Calculations on KInTe₂ (I4/mcm, tetragonal) with Boltzmann equation in r²SCAN+rVV10 yield a ratio of coherence conductivity κ_c to total lattice thermal conductivity κ_L at 300 K (BTE with the r2SCAN functional) of 3.36 %, a max/min LTC anisotropy at 300 K (DFT-r2SCAN + BTE) of 2.82, a minimum over directions of the lattice thermal conductivity κ_l at 300 K from r2SCAN Boltzmann transport of 1.10 W m⁻¹ K⁻¹, a ⟨Γ/ω⟩ (phonon BTE, r2SCAN, 300 K) of 2.38 % and a direction-averaged lattice thermal conductivity κ_L at 300 K from dispersion-corrected r2SCAN of 1.76 W m⁻¹ K⁻¹.

With r²SCAN, we obtain for ordered InSb₀.₁₂₅As₀.₈₇₅ (F4̄3m, cubic) (remark: without scattering by electrons) a lattice thermal conductivity along the a axis at 300 K from the Boltzmann transport equation with r2SCAN of 16.50 W m⁻¹ K⁻¹, a b-axis lattice thermal conductivity at 300 K from the Boltzmann transport equation with r2SCAN of 16.50 W m⁻¹ K⁻¹, a c-axis κ_lat at 300 K from first-principles Boltzmann transport (r²SCAN) of 16.50 W m⁻¹ K⁻¹, an isotopically pure average lattice thermal conductivity at 300 K (r2SCAN, BTE) of 16.54 W m⁻¹ K⁻¹ and a max. principal κ_L (300 K, BTE, r2SCAN) of 16.50 W m⁻¹ K⁻¹.

Calculations on AgInTeSe (I2₁2₁2₁, orthorhombic) with r²SCAN+rVV10 yield a max. principal κ_L (300 K, BTE, r2SCAN) of 0.79 W m⁻¹ K⁻¹.

With r²SCAN, from the Fermi surface, we obtain for YHf₃N₄ (P6₃/mmc, hexagonal) a mean plasma frequency of 5.30 eV.

Calculations on monoclinic GaAlO3 (C2/m) with HSE06 yield a κ_lat (a axis, 300 K, HSE06 BTE) of 18.99 W m⁻¹ K⁻¹, a bb component of the lattice thermal conductivity tensor at 300 K (BTE with HSE06 force constants) of 35.28 W m⁻¹ K⁻¹, a lattice part of the thermal conductivity parallel to c at 300 K (Boltzmann transport theory, HSE06 hybrid DFT) of 22.45 W m⁻¹ K⁻¹, a phonon mean free path at 50% cumulative lattice thermal conductivity at 300 K (BTE, HSE06) of 70.3 nm, a mean lattice contribution to the thermal conductivity at 300 K with all elements monoisotopic (Boltzmann equation, HSE06) of 26.01 W m⁻¹ K⁻¹ and a HSE06-BTE ratio of four-phonon to total scattering for heat-conducting modes at T = 300 K of 3.0 %.

With r²SCAN, we obtain for BaMn3O6 (C2/m) a mass density of 5.76 g/cm^3, a ΔE vs. competing phases of 49 meV per atom, an atomisation energy per atom of 5.18 eV atom⁻¹ and an electronic density of states at the Fermi level N(E_F) of 0.15 per eV per atom.

With Ziman's formula (on r²SCAN's electron-phonon coupling, with PBEsol's spin-orbit correction), we obtain for Sc₂SbS (R3̄m, rhombohedral) a temperature coefficient of the phonon-limited resistivity at 300 K (r2SCAN, with any spin-orbit correction) of 0.371 % per K.

Calculations on PbLu₂Se₄ (Pnma, orthorhombic) with r²SCAN yield a static dielectric constant of 42.7.

With Meep, on r²SCAN, we obtain for Mg2Pd5Al (Pbam) a polarization extinction ratio (PER) of the wire grid at 365 nm of 19.9 dB and a wire grid polarizer transmission (365 nm) of 64 %.

Calculations on scandium zirconate (P1̄, triclinic) with r²SCAN yield a ΔE_f of -3.78 eV atom⁻¹.

Calculations on Nb₃GaN (Cmcm, orthorhombic) with r²SCAN yield a magnetization M of 0.00 Bohr magnetons per atom.

Calculations on CaNi₄In₆ (P6̄m2, hexagonal) with r²SCAN yield a bulk modulus of 91 GPa.

With rev-vdW-DF2, we obtain for Al₂TeSe₂ (Cc, monoclinic) a magnetization M of 0.00 Bohr magnetons per atom.

Calculations on CuMg₃₀MnO₃₂ (P4/mmm, tetragonal) with r²SCAN+U yield a ΔE_f of -2.93 eV atom⁻¹.

With r²SCAN, we obtain for a Fe₃Co₄Si(114) slab (I4/mmm, tetragonal) a vacuum work function of 4.85 eV.

Calculations on Sr₃Ge₂P₄ (P2₁/c, monoclinic) with r²SCAN+rVV10 yield a max. principal κ_L (300 K, BTE, r2SCAN) of 5.20 W m⁻¹ K⁻¹.

With phonons alone in r²SCAN, at 300 K, we obtain for Nd₅Mg (R32, rhombohedral) a mean free path of conduction electrons at 300 K with the r2SCAN meta-GGA of 1.6 nm.

With r²SCAN, we obtain for TlBa₂NbO₆ (C2/m, monoclinic) a volume of 15.0 Å³ per atom.

With HSE06, we obtain for barium yttrium tantalate (I4/m, tetragonal) a magnetization M of 0.00 Bohr magnetons per atom.

Calculations on GaSiTe (R3̄m, rhombohedral) with DD-r²SCANH with spin-orbit coupling yield a bandgap difference (lowest direct − fundamental, DD-r2SCANH) of 0.34 eV.

With r²SCAN, we obtain for NiCu₃ (Pm3̄m, cubic) a modulus of rigidity of 59 GPa and a Young's modulus of elasticity of 159 GPa.

Calculations on Sc3FeC4 (Immm) with r²SCAN yield a solar absorption efficiency of a flat surface of 55 %, a luminous transmittance in daylight (10 nm film) of 32 %, a quasi-static Q_LSPR (−ε_1/ε_2) at 633 nm of 0.00, a power reflection coefficient at 633 nm of 46 %, an average interband ε_2 from 800 to 2500 nm of 20.0 and a ⟨σ_abs⟩/V over the 700–1350 nm band for a small sphere in H₂O of 5.5 μm² per μm³.

Calculations on sphalerite (zinc sulfide) with HSEsol yield a static dielectric constant of 8.1. Experiment gives it a static permittivity of 8.9 (300 K, oscillator fit to infrared reflectivity).

Calculations on Os3Ge7 (Im-3m) with r²SCAN yield a mass density of 10.78 g/cm^3, a ΔE vs. competing phases of 57 meV per atom, an atomisation energy per atom of 5.15 eV atom⁻¹ and an electronic density of states at the Fermi level N(E_F) of 0.45 per eV per atom.